Computed values

Ba3SrMo4O16 (P1), +0.75% biaxial strain in the (010) plane
functional: r2SCAN
distance from strontium to the furthest atom in its first coordination sphere: 2.677 Å
lattice strain Δd/d_0 of the (010) planes: -0.704 %

HfZrO4 (P-4m2), shear strain of +2.4% between the [001] and [110] directions
functional: GW (G0W0@PBE)
calculated smallest direct gap: 6.023 eV

TiWO5 (Amm2), (001) plane strained biaxially by +3.6%
functional: PET-OMat-S (machine-learned potential)
V/N: 14.2 A^3/atom

ZnSnO2 (Imma)
functional: PBE
V/N: 18.9 A^3/atom

LuYO3 (P6_3/mmc)
functional: PBE
remark: doubtful
hole conductivity effective mass (directional harmonic mean): 1.063 m0

HfZr3O8 (Pmm2)
functional: optB88-vdW
calculated smallest direct gap: 4.249 eV

Sn3Si3N8 (Pm), +2.4% biaxial strain in the (010) plane, other dimensions held
functional: PBEsol
calculated bandgap energy: 1.07 eV

MgSnN2 (R3m)
functional: r2SCAN
lowest q = 0 optical phonon frequency ν_opt (minus sign if imaginary): 127.0 cm-1

In (Fm-3m)
functional: PBE
V/N: 27.6 A^3/atom
experimental value: In (I4/mmm): volume 26.14 Å³/atom (diffraction)

FeSi (P2_13), using the RuSi cell parameters
functional: PBEsol
net magnetization: 0.51 μB per atom
experimental value: unstrained FeSi (phase not stated): saturation moment per atom 0.1 μB (5 K, disordered alloy, per Fe atom, magnetisation measurements)

Hf2ZrS2Se4, sheet, +2.25% uniaxial strain in its plane, at right angles to a shortest lattice vector
functional: r2SCAN
transverse in-plane strain ε_trans: -0.443 %

CdI2-type HfSe2
functional: PBE+D3(BJ)
elastic stiffness coefficient c33: 46.11 GPa
elastic stiffness coefficient c44: 14.13 GPa
Voigt-Reuss-Hill Poisson ratio ν_VRH: 0.205

zinc blende SnGe
functional: PET-OMat-S (machine-learned potential)
V/N: 30.0 A^3/atom

SnSiO4 (Ima2)
functional: r2SCAN
remark: doubtful: it includes the strain energy of another functional's geometry
enthalpy of formation: -2.17 eV per atom

inverse perovskite Ti3AlN, (001) plane strained biaxially by -0.75%
functional: PBE
strain energy: 0.561 meV atom⁻¹
average of the two in-plane principal stresses (tension taken as positive): -1.032 GPa

MoCo3GeSi3 (R3), at 4 GPa
functional: PET-OMat-S (machine-learned potential)
V/N: 12.2 A^3/atom